{"formula": "trigonal Mg4STe3", "sg": "P3m1", "case": "bismuth replacing tellurium (Bi_Te) (site 2 of 3), 1 in 12", "xc": "r2SCAN", "remark": "doubtful: the moment doesn't fit the electron count, so bands are partly filled on this k-mesh", "net spin moment of the cell [μB]": 0.778, "largest spin moment on one atom [μB]": 0.261}
{"formula": "Ge-IV", "case": "(110) surface plane, 4.9 Å film, hydrogen-capped", "xc": "PBE", "ionization potential [eV]": 4.89}
{"formula": "hexagonal ZrMoN2", "sg": "P-6m2", "xc": "r2SCAN", "volume [Å³ per atom]": 10.9}
{"formula": "monoclinic HfWO4", "sg": "Pc", "xc": "revTPSS", "remark": "doubtful: it includes the strain energy of another functional's geometry", "energy of mixing from HfO2 and WO2 in the P21/c structure [meV/atom]": 71.84}
{"formula": "trigonal InAl5N6", "sg": "P3m1", "case": "silicon replacing nitrogen (Si_N) (site 6 of 6), 1 in 24", "xc": "PBEsol+D3", "remark": "doubtful: it includes the strain energy of another functional's geometry", "substitution energy [eV]": 5.49}
{"formula": "monoclinic NbAs2", "sg": "C2/m", "case": "(100) surface plane, 8.1 Å film", "xc": "MS2", "work function [eV]": 4.57}
{"formula": "trigonal B3As2Sb", "sg": "P3m1", "case": "(11-20) surface plane, 7.0 Å film", "xc": "WC", "electron affinity [eV]": 4.55}
{"formula": "SnSiO4", "sg": "Cmmm", "case": "(010) surface, 12.9 Å film", "xc": "PBEsol", "electron affinity [eV]": 5.77}
{"formula": "tetragonal TiCrN2", "sg": "P4/mmm", "case": "(110) surface plane, 8.3 Å film", "xc": "PBEsol", "net magnetic moment [μB per atom]": 0.65}
{"formula": "InS", "sg": "P63/mmc", "xc": "vdW-DF-C09", "volume [Å³ per atom]": 26.2, "measured": "InS (Pnnm): volume = 23.29 Å³/atom (diffraction)"}
{"formula": "orthorhombic Ti3VO8", "sg": "Cmmm", "xc": "PBEsol", "lattice constant a [Å]": 6.461, "lattice constant b [Å]": 6.494, "lattice constant c [Å]": 5.828}
{"formula": "Mn4Si3Ge", "sg": "R3", "case": "As substituting for Si, 8.33% As", "xc": "PBEsol", "density of states within about 0.4 eV of the Fermi level [states/eV per atom]": 0.789, "net spin moment of the cell [μB]": 14.68, "largest spin moment on one atom [μB]": 1.121}
{"formula": "hexagonal NbWSe4", "sg": "P-6m2", "case": "neutral niobium vacancy defect (Vac_Nb), 54-atom cell", "xc": "PBE+D3(BJ)", "density of states within about 0.4 eV of the Fermi level [states/eV per atom]": 0.355}
{"formula": "rhombohedral Zn3Al2S6", "sg": "R3", "xc": "SCAN", "remark": "doubtful: it includes the strain energy of another functional's geometry", "formation energy [eV per atom]": -1.12}
{"formula": "orthorhombic NiB", "sg": "Cmcm", "case": "(001) surface plane, 7.5 Å film", "xc": "LDA", "density of states within about 0.2 eV of the Fermi level [states/eV per atom]": 0.365}
{"formula": "β-FeP4", "sg": "C2/c", "xc": "PBEsol", "volume [Å³ per atom]": 14.3, "measured": "volume = 14.55 Å³/atom (diffraction)"}